DFT results

* MgZnO2 (P3m1), +0.75% biaxial strain in the (0001) plane: DFT-LDA volume 11.7 Å³/atom
* BN (F-43m), +2.4% uniaxial strain along [110]: DFT-LDA volume 5.9 Å³/atom; vs lab value: unstrained BN (F-43m): volume 5.91 Å³/atom (diffraction)
* AlB2-type NbB2 (P6/mmm), at 6 GPa: LAK volume 9.2 Å³/atom
* TiNbSi (P3m1): vdW-DF-cx volume 17.0 Å³/atom
* gray tin (Sn), under biaxial strain of -3% in the (001) plane: MACE-MPA-0 (machine-learned potential) volume 34.9 Å³/atom; vs lab value: unstrained Sn (Fd-3m): volume 34.19 Å³/atom (diffraction)
* LaN2 (Fm-3m): DFT-LDA volume 15.5 Å³/atom
* SrCd2Sb2 (P-3m1): DFT (PBE) volume 31.5 Å³/atom; vs lab value: volume 30.04 Å³/atom (diffraction)
* Li4ClF3 (Pm-3m): DFT (PBEsol) volume 10.5 Å³/atom
* AuAlGa (F-43m), SL with (m, n) = (1, 1): PET-OMAD-S (machine-learned potential) volume 18.3 Å³/atom
* rhombohedral Al4C3, +1.5% [0001] uniaxial strain: DFT (PBEsol) volume 11.6 Å³/atom; vs lab value: unstrained Al4C3 (R-3m): volume 11.42 Å³/atom (diffraction)
* cubic antiperovskite K3AuO: PBEsol+D3 volume 27.1 Å³/atom; vs lab value: volume 28.78 Å³/atom (diffraction)
* CSi3 (P-4m2): DFT (PBEsol) volume 14.5 Å³/atom